Computed values

* Y2Sc2GaN5 in R3m, substitutional Zr on the Sc site (site 2 of 2), site fraction 1/6: HSE06 theoretical largest gap near EF 1.057 eV, theoretical HOMO-LUMO gap 0.000 eV
* PbSnO3 in R-3: HSE06 theoretical largest gap near EF 4.304 eV, theoretical HOMO-LUMO gap 4.304 eV; vs measured: PbSnO3 (Fd-3m): band gap 2.8 eV (powder, UV-vis diffuse reflectance)
* CaP2N4 in Cc, substitutional Mo on the P site (site 2 of 2), site fraction 1/8: r2SCAN+D3(BJ) (remark: doubtful) theoretical largest gap near EF 1.688 eV
* ordered ZnS0.25Se0.75 in I-42m, neutral antisite Se on the S sublattice, calculated in a cell of 32 atoms: HSE06 theoretical largest gap near EF 2.616 eV, theoretical HOMO-LUMO gap 2.616 eV